{"compound": "Ca2CuO2Br2", "system": "sheet, +2.4% biaxial strain in its plane", "method": "PET-OMAD-S (machine-learned potential)", "lowest zone-center optical phonon frequency (negative if imaginary) [cm^-1]": 51.37}
{"compound": "B2 NiGa", "space_group": "Pm-3m", "system": "-3% biaxial strain in the (110) plane, other dimensions held", "method": "SevenNet-0 (machine-learned potential)", "lowest zone-center optical phonon frequency (negative if imaginary) [cm^-1]": 213.9}
{"compound": "LaLuAl2O6", "space_group": "No. 123", "system": "under an applied pressure of 1.5 GPa", "method": "HSE06@PBE", "calculated min. direct gap [eV]": 5.441}
{"compound": "SiC", "space_group": "I-4m2", "system": "-1% biaxial strain in the (001) plane", "method": "Tersoff (force field)", "average volume per atom [A^3/atom]": 10.6, "expt.": "unstrained SiC (51-layer polytype, R3m): volume = 10.34 Å³/atom (diffraction)"}
{"compound": "TaSe4", "space_group": "No. 124", "method": "PET-OMAD-S (machine-learned potential)", "average volume per atom [A^3/atom]": 22.0}
{"compound": "Fe4Pd", "space_group": "I4/mmm", "method": "PET-OMat-S (machine-learned potential)", "remark": "without LO-TO splitting", "highest-frequency Γ mode without LO–TO splitting [cm^-1]": 274}
{"compound": "Sr2ZrRuO6", "space_group": "C2/m", "method": "revTPSS", "calculated E_g [eV]": 0.00}
{"compound": "cubic BaTiO3", "system": "biaxial ε_∥ = +0.8%, (001) plane", "method": "MACE-MPA-0 (machine-learned potential)", "average volume per atom [A^3/atom]": 13.2, "expt.": "unstrained BaTiO3 (Pm-3m): volume = 12.87 Å³/atom (diffraction)"}
{"compound": "HfNb5N6", "space_group": "P-6m2", "system": "+2.4% uniaxial strain along [11-20], other dimensions held", "method": "GGA-PBEsol", "mean distance to the closest neighbouring atom [Å]": 2.197, "minimum first-shell distance around Nb [Å]": 2.180, "longest center-to-vertex distance in the Nb coordination polyhedron [Å]": 2.229}
{"compound": "Mo2SeTe3", "space_group": "No. 156", "method": "rVV10", "average volume per atom [A^3/atom]": 25.2}
{"compound": "Pb2ZrTiO6", "space_group": "No. 123", "method": "r2SCAN meta-GGA", "transverse elastic wave velocity in the polycrystal [km s⁻¹]": 3.381, "θ_D^el [K]": 473.7}
{"compound": "W2SSe3", "space_group": "No. 156", "system": "-3.6% biaxial strain parallel to (0001), zero out-of-plane strain", "method": "HSE06@PBE", "calculated min. direct gap [eV]": 2.096}
{"compound": "MgZnO2", "space_group": "No. 160", "system": "biaxial ε_∥ = -1.5%, (0001) plane", "method": "rigid-ion Morse (force field)", "E_strain [meV per atom]": 3.999, "average in-plane stress (tensile positive) [GPa]": -3.649}
{"compound": "BaZrNi10", "space_group": "No. 191", "system": "biaxial ε_∥ = -1%, (0001) plane", "method": "GGA-PBE", "lattice parameter a [Å]": 4.855, "lattice parameter c [Å]": 8.077, "calculated density [g/cm3]": 8.212, "mean distance to the closest neighbouring atom [Å]": 2.487, "minimum first-shell distance around Ni [Å]": 2.401, "longest center-to-vertex distance in the Ni coordination polyhedron [Å]": 2.803}
{"compound": "ScIn2GaN4", "space_group": "No. 156", "system": "under an applied pressure of 10 GPa", "method": "GGA-PBE", "remark": "without LO-TO splitting", "highest-frequency Γ mode without LO–TO splitting [cm^-1]": 698}
{"compound": "InVP2Br2", "space_group": "P-6m2", "method": "revPBE", "remark": "doubtful: it includes the strain energy of another functional's geometry", "enthalpy of formation [eV/atom]": -0.27}
{"compound": "In2Ga2Al3P7", "space_group": "No. 119", "system": "uniaxial strain ε = -3% along [001]", "method": "GGA-PBEsol", "hole effective mass (harmonic mean over directions) [mₑ]": 0.388, "E_strain [meV per atom]": 4.548, "uniaxial stress σ (positive in tension) [GPa]": -2.134}
{"compound": "Zn2SSe", "space_group": "P3m1", "method": "HSE06 hybrid DFT", "calculated min. direct gap [eV]": 2.535}
{"compound": "Cu6ZnGe", "space_group": "P-6m2", "system": "+2% uniaxial strain along [0001]", "method": "PET-OMAD-S (machine-learned potential)", "E_strain [meV per atom]": 2.443, "uniaxial stress σ (positive in tension) [GPa]": 3.172}
{"compound": "CaMgCd2Cl8", "space_group": "No. 10", "system": "under +3.38% shear between [010] and [100]", "method": "PBE+D3(BJ)", "conduction-band effective mass [mₑ]": 0.47}
{"compound": "Mg6BSi2", "space_group": "No. 189", "system": "lattice parameters set to Ti6BSi2 values", "method": "GGA-PBE", "mean distance to the closest neighbouring atom [Å]": 2.501, "Mg-site bond distance averaged over the first neighbor shell [Å]": 2.722}
{"compound": "Fe6PtNi5", "space_group": "P4/mmm", "system": "-0.8% uniaxial strain along [110]", "method": "PET-OMat-S (machine-learned potential)", "average volume per atom [A^3/atom]": 11.7}
{"compound": "Sc3C2I", "space_group": "No. 164", "method": "r2SCAN meta-GGA", "remark": "without LO-TO splitting", "highest-frequency Γ mode without LO–TO splitting [cm^-1]": 586}
{"compound": "TaN", "space_group": "No. 194", "method": "WC", "average DOS within approximately ±0.2 eV of the Fermi level [states/eV per atom]": 0.254, "mean magnitude of the group velocity on the Fermi surface [10⁵ m/s]": 4.885}